| formula | space group | case | method | average volume per atom [A^3/atom] | expt. |
|---|---|---|---|---|---|
| BiIn4P2Sb | P3m1 | - | r2SCAN | 31.0 | - |
| N4ScTi3 | Pm-3m | - | PBEsol | 9.7 | - |
| CGaNSi | P3m1 | - | PBEsol | 10.8 | - |
| Co2Gd2GeSi5 | Amm2 | - | MACE-MPA-0 (machine-learned potential) | 16.3 | - |
| YGaV2O8 | I-4 | - | AM05 | 10.8 | - |
| rubidium hexachlorostannate | P-3m1 | - | HSE06 | 31.4 | Rb2SnCl6 (Fm-3m): volume = 28.94 Å³/atom (diffraction) |
| In2S2Se2Zn | P1 | at p = 6 GPa | PET-OMat-S+D3(BJ) (machine-learned potential) | 22.3 | - |
| CaLa2Mg | P4mm | - | PBEsol | 32.9 | - |
| Pb2S2SeSn2Te | Pm | - | r2SCAN+rVV10 | 28.5 | - |
| Br2ILi | R-3m | - | SevenNet-l3i5 (machine-learned potential) | 30.8 | - |
| Cl6CsSrTl | P312 | - | r2SCAN | 38.1 | - |
| beta-tungsten(VI) oxide | Pbcn | - | PBEsol | 13.7 | WO3 (P21/c): volume = 13.22 Å³/atom (diffraction) |
| tin diselenide | Fdd2 | - | MACE-MPA-0 (machine-learned potential) | 36.4 | SnSe2 (P-3m1): volume = 25.73 Å³/atom (diffraction) |
| Sn2PtS3Se3 | P3m1 | at 2 GPa | BEEF-vdW | 23.0 | - |
| Cu3Au-type Pt3V | - | +2% [111] uniaxial strain | r2SCAN | 15.0 | unstrained Pt3V (Pm-3m): volume = 14.59 Å³/atom (diffraction) |
| NaRhSnZr | F-43m | - | HISS | 17.7 | - |